According to r²SCAN+rVV10, Cd2SnSiAs4 in #121 has a calculated VBM–CBM gap of 0.00 eV.
According to optB88-vdW, ordered VSe1.5Te0.5 in #160 (on the lattice of Mo2Se3Te) has a calculated VBM–CBM gap of 0.00 eV.
At the vdW-DF2 level, Sc4Mn2Fe2Si3Ge in #6 (+3% biaxial strain in the (010) plane) shows a calculated VBM–CBM gap of 0.00 eV.
At the HSE06 level, MoAlO2 in #166 shows a calculated VBM–CBM gap of 0.00 eV.
At the HSE06 level, Ga2Al8P4Sb5As in #5 (-1% biaxial strain in the (001) plane) shows a calculated VBM–CBM gap of 1.36 eV.
At the HSE06 level, Y2CrAlO6 in #123 (remark: not the ground state) shows a calculated VBM–CBM gap of 2.76 eV.
According to HSE12s, chalcopyrite CuAlTe2 has a calculated VBM–CBM gap of 2.35 eV. Experimentally, it has a band gap of 2.06 eV (approximate).
At the HSE06 level, BaSrNb4O12 in #10 shows a calculated VBM–CBM gap of 4.12 eV. When Sr0.5Ba0.5Nb2O6 (tetragonal tungsten bronze, P4bm) is measured, the band gap is 3.26 eV (ceramic, spectroscopic ellipsometry).
At the HSE06 level, TaTi2Si3C6 in #156 shows a calculated VBM–CBM gap of 0.00 eV.
According to PBEsol, Sr2PtCu in #194 (-3% biaxial strain in the (0001) plane) has a calculated VBM–CBM gap of 0.00 eV.
At the OFR2 level, CaCrRh2 in #123 (at 6 GPa) shows a calculated VBM–CBM gap of 0.00 eV.
At the PBE0 level, C50H56F4N4O2 in #2 shows a calculated VBM–CBM gap of 1.25 eV.
According to HSE06, Sn2GeSSe5 in #156 has a calculated VBM–CBM gap of 0.65 eV.
At the MGGAC level, BaTiO3 in Amm2 shows a calculated VBM–CBM gap of 2.79 eV. In the lab, BaTiO3 (perovskite, P4mm) shows a band gap of 3.3 eV (approximate).
According to PBEsol+SOC, Fe2AgIn3 in #123 has a calculated VBM–CBM gap of 0.00 eV.
According to PBEsol, V3Se in #121 (+1.5% uniaxial strain along [001]) has a calculated VBM–CBM gap of 0.00 eV.